## K2CdSnS4 (potassium cadmium tin sulfide) [No. 5], (100) surface plane, 7.1 Å film
HISS results
E_vac − E_VBM: 6.6 eV

## Sr2NiCuP2 (strontium nickel copper phosphide) [No. 187], (11-20) surface plane, 5.9 Å film
DFT-r2SCAN results
computed electronic band gap: 0.0 eV

## Si5CGe4 [No. 82], Si_Ge⁰ defect, 40-atom cell
DFT-PBEsol results
computed largest energy gap near the Fermi level: 0.477 eV
computed E_LUMO − E_HOMO: 0.477 eV

## TiSn3S2Se6 [P3m1], neutral Se-on-S antisite (site 2 of 2), 36-atom cell
r2SCAN+D3(BJ) results
avg. 1NN radial relaxation around the defect (+ outward, − inward): 0.040 Å
max. displacement of host atoms: 0.044 Å

## MnBiSe2I [No. 12], Sb_Bi defect, 1 in 6
DFT-r2SCAN results
remark: not the ground state
a: 13.50 Å
unit-cell parameter b: 4.105 Å
lattice constant c: 10.23 Å
average distance from the dopant site to its 5 nearest neighbors: 2.920 Å
volume change per atom: -0.084 %

## CaSiN2 [No. 122]
DFT-HSE06 results
average volume per atom: 12 A^3/atom
experiment: CaSiN2 (Pbca): volume = 12.11 Å³/atom (150 K, diffraction)

## Y3Si2 (yttrium silicide) [No. 127], He_i⁰ defect, 30-atom cell, Y-rich
DFT-r2SCAN results
E_form: 1.8 eV

## ordered SrAl0.25In0.75 [No. 6]
PET-OMat-S (machine-learned potential) results
GH: 13.12 GPa
VRH-averaged elastic modulus E: 32.37 GPa
highest Γ-point phonon frequency of the simulation cell: 222.7 cm⁻¹
Hill-averaged Poisson ratio: 0.234
speed of sound (longitudinal, polycrystalline): 3.032 km s⁻¹
transverse sound velocity vt of the polycrystalline aggregate: 1.787 km s⁻¹

## FeGe2 (iron germanide) [No. 140], Pb_Ge defect, 1 in 16
SevenNet-0 (machine-learned potential) results
substitution energy E_sub: 0.5 eV

## Ni-Bi compound NiBi2 [No. 205], (110) surface plane, 6.9 Å film
DFT (LDA) results
computed electronic band gap: 0.0 eV

## Zr2TiGeO8 [C2/m]
DFT-HSE06 results
a: 9.345 Å
unit-cell parameter b: 6.200 Å
lattice constant c: 4.675 Å

## Zr3ZnO (zirconium zinc oxide) [No. 63]
SevenNet-0 (machine-learned potential) results
remark: without LO-TO splitting
highest-frequency Γ mode without LO–TO splitting: 402 cm⁻¹

## MoCoGe4 (molybdenum cobalt germanide) [No. 26]
DFT-PBEsol results
E_form: -0.1 eV per atom

## RbGeVCl6 [No. 149], Cl_i⁰ defect, 27-atom cell, from the pure elements
DFT-HSE06 results
E_form: 0.0 eV

## TiIrP (titanium iridium phosphide) [No. 62], Ti_Ir⁰ defect, 24-atom cell
HSEsol results
DOS near EF (about ±0.4 eV): 0.335 states/eV per atom

## BiRhBr6, neutral Bi vacancy in a sheet, 32-atom cell
DFT-r2SCAN results
E_vac − E_VBM: 6.8 eV

## Sc3IrO6 [R-3], Ca substituting for Sc, 1 in 12
DFT-r2SCAN results
substitution energy E_sub: 2.4 eV

## Ta5VSi2 (tantalum vanadium silicide) [No. 115]
MS1 results
remark: doubtful: the cell and its end members may not have kept one structure
enthalpy of mixing ΔH_mix from the Pm-3n end members V3Si and Ta3Si: 21.98 meV/atom

## Sr2Pt4Ga3Si (strontium platinum gallium silicide) [No. 21]
optB88-vdW results
DOS near EF (about ±0.4 eV): 0.446 states/eV per atom

## α-CaF2(311) surface, 16.3 Å film
SevenNet-0+D3(BJ) (machine-learned potential) results
surface energy γ: 1.1 J m-2
experiment: CaF2 (Fm-3m): surface energy = 0.45 J/m² (298 K)

## Ti2TaMo3 [P4mm], (110) surface, 8.9 Å film
DFT-r2SCAN results
⟨dNN⟩: 2.625 Å
film thickness t from the outermost nuclear positions: 6.710 Å
shortest interatomic distance d_min: 2.550 Å

## Nb-Ir compound NbIr [No. 123], Ta_Nb defect, 1 in 16
DFT-r2SCAN results
substitution energy E_sub: -0.2 eV

## K2SiAs2 [Ibam], S substituting for As, 1 in 12
r2SCAN+D3(BJ)-ATM results
substitution energy E_sub: -0.1 eV

## CaTcF6 [Fm-3m], (110) surface, 8.8 Å film
HISS+SOC results
work function: 5.7 eV

## Fe-Ir-Zn-Ga compound FeIr4ZnGa2 [No. 123], Ge_Ga defect (site 1 of 2), 1 in 8
DFT-r2SCAN results
substitution energy E_sub: 0.7 eV

## Ga2AlSb3 (gallium aluminum antimonide) [No. 36]
HSEsol results
computed direct band gap: 0.941 eV

## Mg-Rh-Cu compound Mg4Rh3Cu [No. 139]
DFT-HSE06 results
computed electronic band gap: 0.0 eV

## Zr2VAuN (zirconium vanadium gold nitride) [No. 123]
DFT-PBEsol results
K0: 191 GPa

## Ca2Al2SiGeO8F2 [C2]
PBE0 results
K0: 129 GPa

## Sc4SbTe3 [I4/mmm], (100) surface, 14.5 Å film
r2SCAN+SOC results
work function: 3.4 eV

## Ru-Pt compound RuPt [No. 166], (10-11) surface plane, 7.0 Å film
HSE12s results
DOS near EF (about ±0.2 eV): 0.832 states/eV per atom

## Mn5O8 [R-3m]
DFT-r2SCAN results
DOS near EF (about ±0.4 eV): 0.406 states/eV per atom
spin polarization near the Fermi level: -20.30 %
maximum spin magnetic moment on a single atom: 4.262 μB
experiment: Mn5O8 (C2/m): ordered moment = 3.8 μB (for Mn, 9 K, neutron powder diffraction)